DD-RSH-CAM predicts that CsOsF6 (caesium hexafluoroosmate(V)) [R-3m] (-0.5% uniaxial deformation along [1-100]) has a largest spin moment on one atom of 2.558 μB.
SCAN0 gives BeMn2Se2Te [P3m1] (remark: not the ground state) a largest spin moment on one atom of 4.580 μB.
r2SCAN gives BaTi2AlO6 [Cm] (+2% uniaxial deformation along [001]) a largest spin moment on one atom of 0.773 μB, an energy relative to the unstrained cell of 4.024 meV/atom and a uniaxial stress, positive in tension of 6.021 GPa.
HSE06 predicts that Pb2FeTaO6 [P4/mmm] (-2.4% biaxial strain in the (110) plane) (remark: not the ground state) has a largest spin moment on one atom of 4.254 μB. Experiment gives unstrained Pb2FeTaO6 (alloy, R3m) an ordered moment of 3.08 μB (for Fe, 10 K, neutron powder diffraction).
HSE06 gives Ca2RuO4 (dicalcium ruthenate) [Cmce] (pressure: 16 GPa) a largest spin moment on one atom of 1.483 μB. In the lab, Ca2RuO4 (S-Pbca (insulating)) at ambient pressure shows an ordered moment of 1.3 μB (for Ru, neutron powder diffraction).
HSE12s predicts that K2H4CoS2O10 [P-1] has a largest spin moment on one atom of 2.788 μB and a median energy of the optical transitions of 18.91 eV.
HSE06 predicts that HfCrRuAl [F-43m] (magnetic configuration: parallel) has a largest spin moment on one atom of 3.252 μB.
r2SCAN+rVV10 predicts that HgMnBr6 [C2/m] has a largest spin moment on one atom of 3.295 μB.
r2SCAN+D3(BJ) gives FeTeCl7 [P1] (pressure: 2 GPa) a largest spin moment on one atom of 3.853 μB.
r2SCAN predicts that tetragonal strontium nickel tungstate (+2% uniaxial deformation along [001]) has a largest spin moment on one atom of 1.688 μB. In the lab, unstrained Sr2NiWO6 (tetragonal B-site ordered double perovskite, I4/m) shows an ordered moment of 1.9 μB (for Ni, 1.5 K, neutron powder diffraction).
PBEsol predicts that LaMnSbO6 [P312] has a largest spin moment on one atom of 2.693 μB, a magnetocrystalline anisotropy (positive for an easy axis) of 0.001 meV/atom, a magnetocrystalline anisotropy per volume (positive for an easy axis) of 0.013 MJ/m³ and an orbital moment of the most magnetic element of -0.022 μB.
MS0 gives wolframite nickel tungsten oxide (remark: not the ground state) a largest spin moment on one atom of 1.697 μB. When NiWO4 (P2/c) is measured, the ordered moment is 2.25 μB (single crystal, for Ni, single-crystal neutron diffraction).
HSE06 gives Eu4Sb2O [I4/mmm] a largest spin moment on one atom of 6.732 μB.
PBEsol predicts that SrMo2O4 [Imma] has a largest spin moment on one atom of 1.612 μB.
HSE06 predicts that Cs2RbRuF6 [I4/m] has a largest spin moment on one atom of 0.885 μB.
PBEsol predicts that MgMnF6 [Fm-3m] (spins up-up-down-down) has a largest spin moment on one atom of 2.312 μB and an energy relative to the parallel start of -3.204 meV per Mn atom.
LDA+U predicts that Pu2SOF2 [P-4m2] has a largest spin moment on one atom of 4.474 μB.
HSE06 predicts that Cu2FeGeSe4 [Pmn21] (remark: not the ground state) has a largest spin moment on one atom of 3.509 μB.
optB88-vdW gives rosiaite-type NiSb2O6 [P-31m] (at 6 GPa) a largest spin moment on one atom of 1.618 μB. As measured, NiSb2O6 (P42/mnm) at ambient pressure has an ordered moment of 1.6 μB (for Ni, 1.5 K, neutron powder diffraction).
LDA gives FePdSb [P4/nmm] (spiral magnetic structure, 90° turn angle) a largest spin moment on one atom of 1.929 μB and an energy relative to the parallel start of 20.05 meV per Fe atom.
HSE06+D3(BJ) predicts that VSn3Se8 [P-3m1] has a largest spin moment on one atom of 1.465 μB.
r2SCAN0 gives Cs3MnO4 [I-42m] (with the lattice vectors of Cs3ReO4) a largest spin moment on one atom of 1.887 μB.
HSE06 gives V2OF5 [C2] (-3.6% biaxial strain in the (001) plane) a largest spin moment on one atom of 1.558 μB.
PBE0 predicts that RbFeGaF6 [P312] (shear strain of +2.4% between the [0001] and [1-100] directions) has a largest spin moment on one atom of 3.634 μB.
PBEsol predicts that H4CrO2Cl2 [C2/m] (magnetic configuration: parallel) has a largest spin moment on one atom of 3.615 μB.
B1WC predicts that CdVF6 [Fm-3m] (opposite spins on successive (111) layers) has a largest spin moment on one atom of 0.974 μB.
r2SCAN+D3(BJ) gives C8H20AsLiO4 [C2/c] (pressure: 12 GPa) (remark: doubtful: two programs disagree under rVV10) a largest spin moment on one atom of 0.783 μB.
HSE06 gives NdBiSbO4Cl [I4/mmm] a largest spin moment on one atom of 2.828 μB.
HSE06 predicts that Fe2Ga2Te5 [P-3m1] (remark: not the ground state) has a largest spin moment on one atom of 3.544 μB.
LDA gives rutile vanadium(IV) oxide (udud magnetic order) (remark: doubtful) a largest spin moment on one atom of 0.021 μB.
SOGGA gives RbKNaCuF6 [F-43m] a largest spin moment on one atom of 1.076 μB.
rev-vdW-DF2 predicts that RbCrI3 [C2/m] has a largest spin moment on one atom of 3.671 μB.